Computed values

Compound & Space group & System & Theory & Remark & Volume [Å³/atom] & experimental value \\
\hline
wurtzite Si$_{0.5}$Ge$_{0.5}$ & P6$_3$mc, no. 186 & +1% uniaxial strain along [1-100] & PET-MAD-S 1.6 (machine-learned potential) & - & 21.5 & - \\
HfSnS2Se2 & P3m1 & -3.6% biaxial strain in the (0001) plane & LDA & - & 21.6 & - \\
Mo$_3$NbTaW & Cmm2, no. 35 & - & PET-OMat-S (machine-learned potential) & - & 16.6 & - \\
InN$_4$ScY$_2$ & Cm, no. 8 & -2.25% uniaxial strain along [100] & PET-OMAD-S (machine-learned potential) & - & 12.9 & - \\
thortveitite-type indium disilicate & - & at 12 GPa & PBEsol & - & 11.3 & In2Si2O7 (C2/m) at ambient pressure: volume 11.89 Å³/atom (300 K, diffraction) \\
BaAlS2F & P4/mmm & - & LDA & - & 18.3 & - \\
Pt$_3$S$_2$Se$_8$Zr$_2$ & P-3m1, no. 164 & +1.2% uniaxial strain along [11-20] & GFN1-xTB (tight binding) & doubtful: it relaxed to a cell whose proportions differ from the given one's by over 8% & 20.2 & - \\
ordered Hf$_{1.5}$Zr$_{1.5}$C$_2$ & P3m1, no. 156 & - & PBEsol & - & 15.1 & - \\
BiO$_3$Ru & R3c, no. 161 & - & PBEsol & - & 11.8 & - \\
ordered GaSe$_{0.75}$S$_{0.25}$ & P3m1, no. 156 & -2.4% biaxial strain in the (0001) plane & PBE+D3(BJ) & - & 22.9 & - \\
hcp ruthenium metal & - & -1.2% biaxial strain in the (11-20) plane & WC & - & 13.3 & unstrained Ru (P63/mmc): volume 13.55 Å³/atom (diffraction) \\
GeSi3 & P-4m2 & +1% biaxial strain in the (100) plane & Tersoff (force field) & - & 20.9 & - \\
Co$_6$Ge$_3$Si$_3$Ti & P3m1, no. 156 & - & CHGNet 0.3.0 (machine-learned potential) & - & 12.4 & - \\
Heusler Co$_2$MnSb & - & - & r2SCAN & - & 13.3 & - \\
zinc-blende Si$_{0.5}$Sn$_{0.5}$ & - & - & r2SCAN & - & 27.2 & - \\
Co$_2$Ta & Fd-3m, no. 227 & +0.5% biaxial strain in the (111) plane & PBEsol & - & 12.3 & unstrained Co2Ta (Fd-3m): volume 12.59 Å³/atom (diffraction) \\